First-principles data

crystal, space group, case, functional, remark, result, experiment
tin(II) telluride, -, two-dimensional crystal, LDA, -, lowest optical phonon at the zone centre (negative if imaginary) 21.19 cm⁻¹, -
Ta3CN2, Amm2, +0.75% uniaxial strain along [010], PBEsol, -, longest distance from N to its first shell of neighbours 2.188 Å; mean transverse strain -0.197 %, -
PtCu3Sn4, P2/m, -, PBEsol, -, volume 19 Å³/atom, -
antiperovskite Na3OI, -, "biaxially strained by +2.4% in the (001) plane, cell otherwise fixed", PBE, -, computed smallest direct gap 1.806 eV, -
ordered TiS0.5Se1.5, "P3m1, #156", -, PBE+D3(BJ), -, volume 20 Å³/atom, -
CaCu5, "P6/mmm, #191", -, RPBE, -, computed band gap 0.0 eV, -
ordered AlSe0.5S0.5, "P-6m2, #187", -, PET-OMAD-S+D3(BJ) (machine-learned potential), -, volume 22 Å³/atom, -
Pb3Si3N8, "P-6, #174", -, PBE0, -, computed band gap 1.9 eV, -
ordered Al0.5Ga0.5P0.25As0.75, "R3m, #160", -, r2SCAN, doubtful: it includes the strain energy of another functional's geometry, energy of formation -0.6 eV/atom, -
Ga4AlNP4, "R3m, #160", -, GFN1-xTB (tight binding), -, volume 20 Å³/atom, -
ordered Sc0.75Al0.25N, "Pmmm, #47", +1.5% equibiaxial strain in (100), r2SCAN, -, lattice constant a 3.089 Å; lattice constant b 4.518 Å; lattice constant c 6.305 Å; density 4.112 g/cm³; mean distance to the nearest neighbour 2.177 Å; shortest distance from N to its first shell of neighbours 2.129 Å, -
KBiHf2O6, "Pmm2, #25", [010] axis strained uniaxially by +3%, SCAN, -, computed band gap 3.6 eV, -
Fe5B2Si, "I4/mcm, #140", -, PBEsol, -, density of states within about 0.4 eV of the Fermi level 0.872 states/eV per atom; spin polarisation near the Fermi level -40.41 %; largest spin moment on one atom 2.100 μB, -
19H-SiC, P3m1, +4.5% uniaxial strain along [0001], PBEsol, -, mean transverse strain -0.334 %, -
SnSi3C4, Amm2, -, r2SCAN, -, hole mass (harmonic mean over directions) 0.450 m_e, -
SnSi3CGe3, "Pm, #6", +2% equibiaxial strain in (001), PBEsol, -, volume 20 Å³/atom, -
W3Ti2, "C2/m, #12", -, EAM (force field), -, volume 17 Å³/atom, -
Ba2ZrTiO6, Fm-3m, -, PBE, -, computed band gap 2.4 eV, "Ba2ZrTiO6 (alloy, Pm-3m): band gap 3.3 eV (diffuse reflectance)"
FeCoNi2, Pmm2, -, EAM (force field), -, volume 11 Å³/atom, -
HfVTiO6, "P3m1, #156", pressurized to 10 GPa, HSE06, -, largest spin moment on one atom 1.122 μB, -
WSn3STe7, "Pm, #6", -, r2SCAN, -, density of states within about 0.4 eV of the Fermi level 0.440 states/eV per atom, -
Mo2Ir2NiSi4, "P3m1, #156", at the lattice parameters of Mo2Co2NiSi4, PBEsol, -, density of states within about 0.2 eV of the Fermi level 0.449 states/eV per atom, -
NiCo2SiGe, P-6m2, +3% biaxial strain in the (0001) plane, LDA, -, density of states within about 0.2 eV of the Fermi level 1.084 states/eV per atom, -
Rb4Br3Cl, Im-3m, -, r2SCAN+D4, -, static permittivity 7, "RbCl0.25Br0.75 (alloy, Fm-3m): static permittivity 5.08 (single crystal, 298 K)"
WTaSi2, P-6m2, -, r2SCAN, -, computed band gap 0.0 eV, -
LaBiAl2O6, "R32, #155", "biaxially strained by +3% in the (0001) plane, cell otherwise fixed", PBEsol, -, computed band gap 2.5 eV, -
TaMoCo4, F-43m, -, WC, -, computed band gap 0.0 eV, -
Zn3PBi, "Pmm2, #25", +2.4% equibiaxial strain in (001), PBE, -, "density of states within about 0.2 eV of the Fermi level 0.243 states/eV per atom; mean in-plane stress, positive in tension 1.360 GPa", -
Ca2TiMnO6, "P4/mmm, #123", -, PBEsol, -, largest spin moment on one atom 2.561 μB, -
rutile hafnia, -, -, HSE06, -, computed band gap 5.6 eV, HfO2 (phase not stated): band gap 5.8 eV (approximate)
ordered Mg0.25Cd0.5Hg0.25Te, "Pm, #6", "uniaxially strained by -2.25% along [010], zero transverse strain", HSE06@PBE, -, computed smallest direct gap 1.431 eV, -
ZrAl5C6, C2/m, -, PW91, -, density of states within about 0.4 eV of the Fermi level 0.526 states/eV per atom, -